DFT results

crystal, symmetry, case, theory, remark, result, observed
Si₅Sn, "P3m1, trigonal", -, GFN1-xTB (tight binding), -, volume 23.4 Å³/atom, -
NaMnSn2F11, C2/m, -, PBE+U, -, formation energy -2.89 eV/atom, -
In6PAs3Sb2, Pmm2, -, DFT-LDA, -, lowest optical phonon at the zone centre (negative if imaginary) 29.04 cm⁻¹, -
Cu₄KS₃, "P4/mmm, tetragonal", -, DFT (PBEsol), -, density of states within about 0.2 eV of the Fermi level 0.430 states/eV per atom, -
CuGaSi, "P4/nmm, tetragonal", -4.5% (001) biaxial strain, WC, -, density of states within about 0.2 eV of the Fermi level 0.302 states/eV per atom, -
CuIn₂LiSe₄, "I-4, tetragonal", -, DFT (PBEsol), -, calculated band gap 0.46 eV, "CuIn2LiSe4 (alloy, I-42d): band gap 1.5 eV"
As₂Ga₂InP, "P3m1, trigonal", -, PET-OMat-S (machine-learned potential), -, volume 24.7 Å³/atom, -
B₄C₄ScSr, "P4/m, tetragonal", -, DFT (PBEsol), -, volume 10.2 Å³/atom, -
NiPTi₄, "P4/mcc, tetragonal", -0.75% (100) biaxial strain, DFT (PBEsol), -, density of states within about 0.4 eV of the Fermi level 1.018 states/eV per atom; energy relative to the unstrained cell 1.131 meV/atom, -
S₅Se₂Zn₇, "I-4m2, tetragonal", -, DFT (PBEsol), -, formation energy -0.76 eV/atom, -
Ba₂ClF₃, "R3m, rhombohedral", -, SevenNet-0 (machine-learned potential), without LO-TO splitting, highest zone-center phonon frequency 285 cm-1, -
Al₂InSb₃, "P3m1, trigonal", pressure: 4.5 GPa, r2SCAN meta-GGA, -, calculated band gap 1.13 eV, -
CN₂TaW₂, "Amm2, orthorhombic", -, WC, -, calculated band gap 0.00 eV, -
GeMgO₆Ti₂, "R3, rhombohedral", +3% (11-20) biaxial strain, DFT (PBEsol), -, volume 11.2 Å³/atom, -
I₈NbTi, "C2, monoclinic", -, MACE-MPA-0+D3(BJ) (machine-learned potential), -, formation energy -0.97 eV/atom, -
bcc Ba, -, -, r2SCAN meta-GGA, -, density of states within about 0.2 eV of the Fermi level 1.228 states/eV per atom; mean Fermi velocity 3.963 10⁵ m/s; shear modulus (Hill average) 6.01 GPa; Young's modulus (Hill average) 14.60 GPa; elastic constant C11 12.77 GPa; elastic constant C12 6.41 GPa, "shear modulus 5 GPa, Young's modulus 12.4 GPa (BCC, 298 K), C11 12.6 GPa (single crystal), C12 8 GPa (single crystal)"